Computed values

- ordered Sc₀.₆In₀.₄N (space group #71): PW91 calculated minimum direct band gap 1.160 eV
- ZrPtGe (space group #216): DFT-r2SCAN calculated minimum direct band gap 2.155 eV
- ScIn2YN4 (space group P3m1): GW (G₀W₀@PBEsol) calculated minimum direct band gap 1.320 eV
- rutile HfO₂, uniaxial strain ∥ [100]: +3.6%: HSEsol calculated minimum direct band gap 5.476 eV [lab value: unstrained HfO2 (phase not stated): smallest direct gap 5.9 eV]
- Ga3Te2Se, sheet, +4.5% biaxial strain in its plane: PBE0@PBE calculated minimum direct band gap 2.242 eV
- tetragonal PbTiO₃: HSE03 calculated minimum direct band gap 3.293 eV
- alpha′-Ga₂S₃ (space group #9): HSE06@PBE calculated minimum direct band gap 2.933 eV [lab value: band gap 3.2 eV]
- ordered Ba₀.₅Sr₀.₅ZrO₃ (space group #38): DFT-PBEsol calculated minimum direct band gap 3.488 eV
- monoclinic BaBiO₃ (space group #12), (010) biaxial strain, ε = -2.4%: DFT-PBE calculated minimum direct band gap 1.055 eV
- ordered Mg₀.₅Zn₀.₅O (space group #166): DFT-r2SCAN calculated minimum direct band gap 3.417 eV [lab value: Mg0.5Zn0.5O (alloy, P63mc): band gap 4.5 eV (film)]
- Cs₂PtBr₃F₃ (space group #42): DFT-PBEsol calculated minimum direct band gap 1.611 eV
- LaBi₃O₈ (space group #8), (100) biaxial strain, ε = +1.5%: HSE06@PBE calculated minimum direct band gap 2.217 eV
- cubic Rb₂Se: DFT-r2SCAN calculated minimum direct band gap 2.504 eV
- K2BiSbTe4 (space group C2/m): DFT-PBEsol calculated minimum direct band gap 1.249 eV
- hexagonal LaCl₃: HSE03 calculated minimum direct band gap 5.561 eV [lab value: band gap 7.0 eV]
- orthorhombic tridymite (SiO₂) (space group #20), (001) biaxial strain, ε∥ = +2.4%, ε⊥ = 0: HSE06@PBE calculated minimum direct band gap 7.247 eV [lab value: unstrained SiO2 (P42/mnm): optical gap 8.75 eV (single crystal, 290 K, optical absorption threshold)]
- Re3S4Cl (space group P-1), +1.5% biaxial strain in the (001) plane: PBE0@PBE calculated minimum direct band gap 2.686 eV
- BiIn₃O₆ (space group #146), (112̄0) biaxial strain, ε∥ = +2.4%, ε⊥ = 0: DFT-PBE calculated minimum direct band gap 2.265 eV
- ordered WS₀.₂₅Se₁.₇₅ (space group #6), (001) biaxial strain, ε = +0.5%: DFT (LDA) calculated minimum direct band gap 1.191 eV
- HgCd2SeTe2 (space group P3m1): DFT-HSE06 calculated minimum direct band gap 0.249 eV
- ScAl₃O₆ (space group #8): DFT-HSE06 calculated minimum direct band gap 6.241 eV
- Mg₂Cd₂CaZnS₆ (space group #8): HSE06@PBE calculated minimum direct band gap 3.095 eV
- Cs2SnBr3I3 (space group Fmm2), +1.5% biaxial strain in the (001) plane: DFT-HSE06 calculated minimum direct band gap 1.423 eV [lab value: unstrained Cs2SnBr3I3 (cubic, Fm-3m): band gap 1.43 eV]
- LaScNb₂O₈ (space group #82), +3% uniaxial deformation along [001], cell otherwise fixed: mBJ calculated minimum direct band gap 4.312 eV
- Al4TeSe2S (space group P3m1), +1.5% shear strain between [1-100] and [11-20]: PBEsol+D3 calculated minimum direct band gap 1.168 eV
- GeZn₂O₃ (space group #8): HSE06@PBE calculated minimum direct band gap 2.702 eV
- SiZrO4 (space group P21/c), at 3 GPa: PBE0@PBE calculated minimum direct band gap 5.554 eV
- TeBr₂ (space group #136), at 2 gigapascals: r²SCAN+D4 calculated minimum direct band gap 1.042 eV
- ordered In₀.₅Al₀.₅N (space group #156), uniaxial strain ∥ [0001]: +0.75%: WC calculated minimum direct band gap 0.928 eV [lab value: In0.5Al0.5N (alloy, wurtzite, P63mc): optical gap 2.56 eV (film, sputtered on sapphire, degenerate n-type 10^20-10^21 cm-3, Burstein-Moss shifted)]
- MoSeTe (space group #160), (0001) biaxial strain, ε∥ = +2%, ε⊥ = 0: PBE+D3(BJ) calculated minimum direct band gap 1.168 eV
- InAlO₃ (space group #167): PBE+D3 calculated minimum direct band gap 2.032 eV
- 2H-CuScO2 (space group P63/mmc), -3% biaxial strain in the (0001) plane: DFT-PBE calculated minimum direct band gap 2.281 eV [lab value: unstrained CuScO2 (3-layer polytype, R-3m): optical gap 3.88 eV (powder, UV-vis absorption spectra)]